First-principles data

Within SOGGA, Au7In6Sb2(10-10) surface [P-3m1] (7.9 Å film) is found to have an electron work function of 4.43 eV.
Within PBEsol, ordered Cd0.2Zn0.8S0.4Te0.6(010) surface [Cm] (6.2 Å film) is found to have a γ_surf of 0.37 J/m2.
CsInBr3(110) surface [P-1] (8.4 Å film) was studied in LDA (remark: doubtful: it includes the strain energy of another functional's geometry), where its γ_surf equals 0.28 J/m2.
Within HSE06, Au2Ag3(10-11) surface [R-3m] (9.9 Å film) is found to have an average DOS within approximately ±0.2 eV of the Fermi level of 0.258 states/eV per atom.
Within mBEEF, WMn2Ga [Fm-3m] is found to have a magnetization M of 1.24 μ_B/atom.
WTiO4 [P2_1] was studied in HSE06, where its theoretical smallest valence-to-conduction band gap at the same k-point equals 0.600 eV.
Measurements on AgSbS2 (miargyrite, monoclinic, Cc) find a band gap of 1.72 eV (powder, diffuse reflectance spectroscopy). AgSbS2 [Pnma] was studied in HSE06, where its theoretical smallest valence-to-conduction band gap at the same k-point equals 1.968 eV.
A (110) film of Cs2In2As2S (about 12 Å thick (on the ordered crystal's own axes), with Tl for the outermost Cs) was studied in r²SCAN, where its VBM depth below vacuum equals 4.97 eV.
Within HSE06, the (100) surface of K2CdGeSe4 [I-42m] (11.9 Å film) is found to have a theoretical smallest valence-to-conduction band gap at the same k-point of 2.985 eV.
Within r²SCAN, the (11-20) surface of CoPt3Cu3 [R3m] (4.0 Å film) is found to have an electron work function of 4.74 eV.
Within MACE-MPA-0 (machine-learned potential), ScNbO4 [C2/c] is found to have a softest optical mode frequency at q = 0 (negative if unstable) of 122.5 1/cm.
Sc4Pd2CuIn [R-3m] was studied in PBEsol, where its average DOS within approximately ±0.4 eV of the Fermi level equals 0.780 states/eV per atom.
A 2D sheet of InSbSTe2 [Pm] (1 layer) was studied in HSEsol (remark: doubtful), where its electron affinity (EA) equals 4.83 eV.
Mg2RhAu [Fm-3m] was studied in HSE06, where its average DOS within approximately ±0.4 eV of the Fermi level equals 0.325 states/eV per atom.
ZrTa3Al2C2(11-20) surface [P3m1] (6.2 Å film) was studied in PBEsol, where its electron work function equals 3.60 eV.
FePt3 [P4/mmm] was studied in PBEsol+DMFT, where its maximum long-time d-shell magnetic moment in the paramagnetic phase equals 2.874 Bohr magnetons and its maximum equal-time d-shell moment equals 3.022 Bohr magnetons.
ordered In0.25Ga0.75P0.5Sb0.5 [C2] was studied in PBEsol, where its volume per atom equals 25.2 Å^3/atom.
Within LDA, Na2PtS2(010) surface [Immm] (13.2 Å film) is found to have a theoretical smallest valence-to-conduction band gap at the same k-point of 0.975 eV.
ordered W2.5Mo0.5Al [P-4m2] was studied in HSE03+SOC, where its volume per atom equals 15.3 Å^3/atom.
ordered Mg0.5Hg0.5O(001) surface [C2/c] (5.3 Å film) was studied in HISS, where its theoretical smallest valence-to-conduction band gap at the same k-point equals 4.997 eV.
Mg substituting for Zn (site 2 of 2) in CdZn2S3 [P63mc] (1 in 16) was studied in HSE06, where its theoretical widest band gap in the vicinity of the Fermi level equals 2.707 eV and its theoretical electronic gap between occupied and empty levels equals 2.707 eV.
SrNiSiN [P4/nmm] was studied in PBEsol (remark: without LO-TO splitting), where its highest phonon wavenumber at q = 0 (without LO–TO splitting) equals 914 1/cm.
Within PET-MAD-S 1.6+D3(BJ) (machine-learned potential), V_S× (site 4 of 6) in MgCdZn4S6 [P3m1] (36-atom cell, from the pure elements) is found to have a ΔEf of 4.52 eV.
IrNiO4 [I4_1md] was studied in PBEsol, where its a-axis lattice constant equals 6.215 Å, its c equals 6.059 Å, its D_calc equals 8.937 g/cm^3, its average nearest-neighbor distance equals 1.894 Å and its minimum interatomic distance equals 1.891 Å.